Compound; Space group; System; Functional; Remark; Result; observed
ordered Si0.5Ge0.375Sn0.125; No. 8; biaxially strained by -3% in the (001) plane; HSEsol; doubtful; calculated smallest direct gap 0.648 eV; -
SnCdGe2O6; No. 146; -; vdW-DF3-opt2; doubtful: it relaxed to a cell whose proportions differ from the given one's by over 8%; calculated smallest direct gap 1.947 eV; -
ordered Ga0.2Al0.8As; No. 119; -; GFN1-xTB (tight binding); -; "shear modulus (Hill average) 28.20 GPa; Young's modulus (Hill average) 73.85 GPa; Poisson's ratio (Hill average) 0.309; Vickers hardness (empirical estimate) 4.259 GPa; longitudinal speed of sound in a polycrystal 4.966 km/s; transverse speed of sound in a polycrystal 2.609 km/s"; -
silver zinc phosphate; No. 82; -; PBEsol; -; "elastic constant C33 90.30 GPa; elastic constant C44 21.51 GPa; Poisson's ratio (Hill average) 0.399; longitudinal speed of sound in a polycrystal 4.809 km/s; transverse speed of sound in a polycrystal 1.968 km/s; elastic Debye temperature 275.1 K"; -
γ-gallium selenide; -; -; PET-MAD-S 1.6+D3(BJ) (machine-learned potential); -; volume 24.4 Å³ per atom; GaSe (P63/mmc): volume = 24.13 Å³/atom (diffraction)
CdPb4Se5; No. 87; -; PET-OMat-S (machine-learned potential); -; volume 28.8 Å³ per atom; -
Cd2Sn2As2BiSb; No. 5; under 0.5 GPa pressure; HISS; -; calculated smallest direct gap 0.260 eV; -
3R-tantalum disulfide; No. 160; biaxially strained by +2% in the (0001) plane; r2SCAN+D3(BJ); -; "lattice constant a 3.386 Å; lattice constant c 18.22 Å; density 6.750 g/cm³; mean distance to the nearest neighbour 2.483 Å; shortest distance from S to its first shell of neighbours 2.482 Å; longest distance from S to its first shell of neighbours 2.485 Å"; "unstrained TaS2 (3R, R3m): a = 3.32, c = 17.9 Å; unstrained TaS2 (hexagonal): density = 6.86 g/cm³ (298 K)"
Ca2Cu2PAs; P-6m2; -0.8% uniaxial strain along [1-100]; HSE06; doubtful; calculated band gap 0.54 eV; -
ordered Mg0.2Cd0.4Zn0.4Se; No. 160; -; PET-MAD-S 1.6 (machine-learned potential); -; "lowest optical phonon at the zone centre (negative if imaginary) 28.20 cm⁻¹; mean lattice thermal conductivity at 300 K 5.528 W/(m K); lattice thermal conductivity across the c axis at 300 K 6.378 W/(m K); mean lattice thermal conductivity at 300 K with a single isotope of each element 5.724 W/(m K)"; -
wurtzite Si0.5Ge0.5; No. 186; -; r²SCAN; -; highest zone-centre vibration of the computed cell 412.5 cm⁻¹; -
Na2TaBiO6; R3; at 8 GPa; PBEsol; -; volume 11.8 Å³ per atom; -
Al3InLa; No. 107; -; r²SCAN; -; formation energy -0.36 eV per atom; -
Mo4TaSc; No. 216; -; optB88-vdW; -; volume 17.5 Å³ per atom; -
NiVCaSb2; No. 22; -; PBEsol; -; "density of states within about 0.4 eV of the Fermi level 0.673 states/eV per atom; spin polarisation near the Fermi level 25.93 %; highest zone-centre vibration of the computed cell 287.4 cm⁻¹; largest spin moment on one atom 1.331 μB"; -
PtAgIrNb; No. 47; -; MACE-MPA-0 (machine-learned potential); -; lowest optical phonon at the zone centre (negative if imaginary) 59.41 cm⁻¹; -
MnAuNi; I4mm; -; HSE06; not the ground state; "density of states within about 0.2 eV of the Fermi level 0.395 states/eV per atom; spin polarisation near the Fermi level -39.32 %; largest spin moment on one atom 4.203 μB"; -
RhNaRb2H6; No. 164; -; r²SCAN; -; volume 17.8 Å³ per atom; -
ZrSnO4; Cmmm; -; PET-OMAD-S (machine-learned potential); without LO-TO splitting; highest zone-center phonon 734 cm⁻¹; -
Mg2GeSiP4; I-4; -; PBEsol; -; bulk modulus 72 GPa; -
Be2ZnCdS4; Pm; -; optPBE-vdW; -; calculated band gap 2.35 eV; -
LaGaSiN; P4/nmm; -; PBEsol; -; bulk modulus 94 GPa; -
K2SbO3F; No. 107; -; HSE06; -; calculated smallest direct gap 3.278 eV; -
tetragonal yttrium dicarbide; No. 139; uniaxial strain ε = -1% along [110]; r²SCAN; -; "lattice constant a 3.662 Å; lattice constant c 6.186 Å; density 4.520 g/cm³; mean distance to the nearest neighbour 1.678 Å; shortest distance from Y to its first shell of neighbours 2.447 Å; longest distance from Y to its first shell of neighbours 2.684 Å"; "unstrained YC2 (I4/mmm): a = 3.661, c = 6.173 Å; unstrained YC2 (tetragonal, I4/mmm): density = 4.53 g/cm³ (theoretical)"
Ga7P6Sb; No. 160; -; HSE06; -; electron effective mass 0.20 electron masses; -
WVCN; No. 6; -; r²SCAN; -; volume 9.5 Å³ per atom; -
W3TiN4; Pm; -; r²SCAN; -; density of states within about 0.2 eV of the Fermi level 0.165 states/eV per atom; -
orthorhombic yttrium indium oxide; -; -; HSE06; -; calculated smallest direct gap 4.302 eV; -
BiAgSr; No. 186; cell parameters taken from CaAgBi; r²SCAN; -; lowest optical phonon at the zone centre (negative if imaginary) 63.15 cm⁻¹; -
Mo3NbTa2C3; No. 156; -; PET-OMat-S (machine-learned potential); -; bulk modulus 243 GPa; -
Au3HgTa4Zr4; No. 107; -; PBEsol; -; volume 18.9 Å³ per atom; -
ScTaO4; I41md; on the lattice of IrTaO4; r²SCAN; -; "mean distance to the nearest neighbour 1.962 Å; mean distance from the Sc site to its 6 nearest neighbours 2.058 Å"; -